B4 MgO(10-10) slab, 14.3-Å-thick slab / r2SCAN+D3(BJ) / theoretical E<sub>g</sub>^dir: 3.654 eV [lab value: bulk MgO (magnesia, Fm-3m): band gap = 7.8 eV]
TiSn<sub>2</sub>S<sub>6</sub> (space group C2/m), nanosheet, 1-layer slab / DFT-r2SCAN / theoretical E<sub>g</sub>^dir: 1.194 eV
InGaAlAs<sub>3</sub>(100) slab (space group Imm2), 8.3-Å-thick slab / TPSS / theoretical E<sub>g</sub>^dir: 1.175 eV
2H-MoTe2 (space group P63/mmc), sheet, 1 layer / HSE06@PBE / theoretical E<sub>g</sub>^dir: 1.672 eV [lab value: MoTe2 (P63/mmc): smallest direct gap = 1.06 eV (roughly, as the A exciton's energy, at an unstated temperature, by spectroscopic ellipsometry, on exfoliated multilayer flakes)]
LaTaO<sub>4</sub>(010) slab (space group C2/c), 17.1-Å-thick slab / DFT-r2SCAN / theoretical E<sub>g</sub>^dir: 4.401 eV
Na<sub>3</sub>Cl<sub>2</sub>Br(11-20) slab (space group P-6m2), 6.0-Å-thick slab / DFT-PBE / theoretical E<sub>g</sub>^dir: 4.003 eV
CaSc<sub>2</sub>CO<sub>2</sub>(100) slab (space group I4/mmm), 3.9-Å-thick slab / DFT-PBE / theoretical E<sub>g</sub>^dir: 0.509 eV
SnGeSe<sub>2</sub> (space group Pmc2<sub>1</sub>), nanosheet, 2L / rVV10 / theoretical E<sub>g</sub>^dir: 0.927 eV
Zn<sub>2</sub>PBr (space group P3m1), nanosheet, 1-layer slab / PBE+D3(BJ) / theoretical E<sub>g</sub>^dir: 0.358 eV
Al<sub>4</sub>As<sub>3</sub>Sb(010) slab (space group Cm), 8.3-Å-thick slab / HSE06@PBE / theoretical E<sub>g</sub>^dir: 1.977 eV
CdIn2Se4 (space group I-42m), (101) surface, 15.5 Å film / HSE06@PBE / theoretical E<sub>g</sub>^dir: 1.631 eV [lab value: bulk CdIn2Se4 (β): smallest direct gap = 1.49 eV (300 K, unpolarized, absorption)]
KF(001) slab (space group Fm-3m), 10.8-Å-thick slab / HSE06@PBE / theoretical E<sub>g</sub>^dir: 7.102 eV [lab value: bulk KF (Fm-3m): band gap = 10.8 eV]
rock-salt PbTe (space group Fm-3m), (001) surface, 12.9 Å film / HSE06@PBE / theoretical E<sub>g</sub>^dir: 1.453 eV [lab value: bulk PbTe (rocksalt, Fm-3m): smallest direct gap = 0.32 eV (300 K)]
rock-salt RbF(001) slab (space group Fm-3m), 17.2-Å-thick slab / SCAN / theoretical E<sub>g</sub>^dir: 5.750 eV [lab value: bulk RbF (Fm-3m): band gap = 10.3 eV]
HfZrSe4 (space group C2/m), sheet, 4 layers / DFT (LDA) (remark: doubtful: the gap is so narrow that the bands may be crossed or inverted) / theoretical E<sub>g</sub>^dir: 0.138 eV
AlN(11-20) slab, 9.3-Å-thick slab / DFT-HSE06 / theoretical E<sub>g</sub>^dir: 4.239 eV [lab value: bulk AlN (hexagonal, P63mc): band gap = 6.0 eV]